First-principles data

According to HSE12s, Hf3Zr3GaBi2 (P-62m) has a calculated VBM–CBM gap of 0.00 eV. At the HSE12 level, a (11-20)-oriented In2CoNiSb2 surface (R3m) (6.5 Å film) shows a calculated VBM–CBM gap of 0.00 eV. According to HSE06, Ba2GaSnAs (P21/m) has a calculated VBM–CBM gap of 0.28 eV. According to HSE12+SOC, a (100)-oriented BiCoO3 surface (Pnma) (10.9 Å film) has a calculated VBM–CBM gap of 2.28 eV. In the lab, bulk BiCoO3 (tetragonal perovskite, P4mm) shows a band gap of 1.7 eV (powder, soft X-ray emission and absorption). According to HSE06, SrPdAg (Imma) has a calculated VBM–CBM gap of 0.00 eV. At the HSE12+SOC level, a (110)-oriented ordered In0.5Ga0.5As0.5Sb0.5 surface (P2221) (8.6 Å film) shows a calculated VBM–CBM gap of 1.62 eV. At the mTASK level, a (001)-oriented B1 KBr surface (9.8 Å film) (remark: doubtful: the result may have an error that comes from the set-up or the analysis) shows a calculated VBM–CBM gap of 6.48 eV. In the lab, bulk KBr (rock-salt, Fm-3m) shows a band gap of 7.5 eV (approximate). According to r²SCAN, Cs4PdPtNi2H12 (C2/m) has a calculated VBM–CBM gap of 0.00 eV. At the rev-vdW-DF2 level, V2CSn MAX phase shows a calculated VBM–CBM gap of 0.00 eV. According to HISS+SOC, a (100)-oriented BaZn2AlGe surface (I4mm) (11.1 Å film) has a calculated VBM–CBM gap of 0.00 eV. At the HSE06 level, Sc6RuGa2 (P-62m) shows a calculated VBM–CBM gap of 0.00 eV. At the LDA level, a (010)-oriented ordered Mg0.4Zn0.6S0.2Se0.8 surface (Imm2) (8.1 Å film) shows a calculated VBM–CBM gap of 2.20 eV.